Calculated properties

BaRu2Sb2 [I4/mmm, No. 139] by LDA => volume 23.1 Å³ per atom
RuPtRhAl [F-43m] by rVV10 => volume 14.9 Å³ per atom
Sb2Se3 (antimony(III) selenide) [R-3c, No. 167] by r2SCAN => volume 30.9 Å³ per atom; vs measured: Sb2Se3 (Pnma): volume = 26.92 Å³/atom (diffraction)
Sr2Pt4AgSb3 [P-4m2, No. 115], -3% uniaxial strain along [001] by OFR2 => volume 22.3 Å³ per atom